First-principles data

Within HSE06+D3(BJ), a Ge atom occupying a S lattice site (Ge$_{S}$) in orthorhombic silicon disulfide (1 in 24) is found to have a calculated max. energy gap near E$_{F}$ of 2.871 eV and a calculated gap between the highest occupied and lowest unoccupied levels of 2.871 eV.
H$_{2}$HfTe (R3m) was studied in HSE06, where its calculated max. energy gap near E$_{F}$ equals 0.815 eV and its calculated gap between the highest occupied and lowest unoccupied levels equals 0.815 eV.
Within HSE06, AlPS$_{3}$Se (P1) is found to have a calculated max. energy gap near E$_{F}$ of 3.122 eV and a calculated gap between the highest occupied and lowest unoccupied levels of 3.122 eV.
In the lab, undoped GaSe (layered bulk, P-6m2) shows a band gap of 2.1 eV (photoluminescence). Within HSE06, a Pt atom occupying a Se lattice site (Pt$_{Se}$) (site 2 of 2) in 2H epsilon-gallium selenide (1 in 16) is found to have a calculated max. energy gap near E$_{F}$ of 1.375 eV and a calculated gap between the highest occupied and lowest unoccupied levels of 1.375 eV.